* Li2MnOF3 (C2/m): r2SCAN+U (remark: the magnetic order is undecided) largest site-resolved magnetic moment 3.33 μB, net magnetization 0.65 T, energy of the lowest non-ferromagnetic order relative to the ferromagnetic state 0.0 meV per magnetic atom
* Gd2ThO2S3 (I4mm): DFT (r2SCAN) E_form -3.05 eV/atom
* Na5OsO6 (C2/m): DFT (r2SCAN) largest site-resolved magnetic moment 0.42 μB, net magnetization 0.08 T, abs(P(E_F)) 100 %, energy of the lowest non-ferromagnetic order relative to the ferromagnetic state 3 meV per magnetic atom
* Rb2MnBr6 (P-3m1): r2SCAN+U mass per unit volume 3.97 g/cm^3, formation energy ΔE_cp relative to the most competing phases 76 meV atom⁻¹
* La3SbTe3 (Cc): r2SCAN+rVV10 net magnetization 0.00 μB per atom
* Sr2CuTaO6 (R-3): DFT (PBE) mass per unit volume 6.80 g/cm^3, cohesive energy (E_coh) 5.71 eV/atom
* CrMoO3 (R-3): r2SCAN+rVV10 mean atomic volume 10.2 Å^3/atom
* Mn2ZnGa (P4/mmm), transition: Curie: PBE linear response, mean field MFA Curie temperature from linear-response J_ij 512 K
* Fe2AuF3 (C2): DFT (r2SCAN) E_form -1.36 eV/atom
* MnScSb2O6 (P-1): r2SCAN+rVV10 largest site-resolved magnetic moment 3.23 μB, net magnetization 0.00 T, energy of the lowest non-ferromagnetic order relative to the ferromagnetic state -12 meV per magnetic atom
* ScRh3B (P4/m): DFT (r2SCAN) mean atomic volume 13.8 Å^3/atom [measured: ScRh3B (Pm-3m): volume = 13.56 Å³/atom (diffraction)]
* Lu3Ni2AgAl3 (P-62m), NM calculation: DFT (r2SCAN) bulk modulus 102 GPa
* Na5TaO5 (C2/c): r2SCAN+rVV10 mass per unit volume 4.14 g/cm^3, formation energy ΔE_cp relative to the most competing phases 10 meV atom⁻¹, cohesive energy (E_coh) 4.79 eV/atom
* TaVCo2 (Fm-3m): DFT (r2SCAN) E_form -0.19 eV/atom
* AlCrO2(OH)2 (Pmc21): DFT (PBE) mass per unit volume 3.80 g/cm^3, formation energy ΔE_cp relative to the most competing phases 21 meV atom⁻¹, cohesive energy (E_coh) 5.01 eV/atom
* Ca6ScPt3 (P6_3mc): DFT (PBE) mass per unit volume 5.14 g/cm^3, formation energy ΔE_cp relative to the most competing phases 26 meV atom⁻¹, cohesive energy (E_coh) 3.95 eV/atom, density of states at the Fermi energy 0.53 per eV per atom